Computed values

With LDA, we obtain for molybdenum titanium carbide (MoTiC2) in P-3m1 a mean atomic volume of 10.2 Å³ per atom. When AgBiSe2 (R-3m) is measured, the volume is 24.77 Å³/atom (diffraction). With PET-OMat-S (machine-learned potential), we obtain for β-AgBiSe2 a mean atomic volume of 25.2 Å³ per atom. With GFN1-xTB (tight binding), we obtain for Ti2CN in Pmmn (-0.8% uniaxial strain along [010]) a mean atomic volume of 9.5 Å³ per atom. Calculations on Ga3AlP4 in P3m1 (-1% uniaxial strain along [0001]) with rSCAN yield a mean atomic volume of 20.4 Å³ per atom. Calculations on strontium manganese iron oxide (Sr4Mn2Fe7O17) in P1 with PBE+U yield a mean atomic volume of 13.1 Å³ per atom. With PET-OMAD-S (machine-learned potential), we obtain for Mg2ZnO3 in P-6m2 (-0.5% biaxial strain in the (0001) plane) a mean atomic volume of 11.1 Å³ per atom. With EAM (force field), we obtain for TaAl intermetallic in P-6m2 (remark: doubtful: it relaxed to a cell whose proportions differ from the given one's by over 8%) a mean atomic volume of 17.6 Å³ per atom. When SrZrO3 (Pnma) is measured, the volume is 13.79 Å³/atom (diffraction). Calculations on SrZrO3 in Imma with PET-OMat-S+D3(BJ) (machine-learned potential) yield a mean atomic volume of 13.9 Å³ per atom.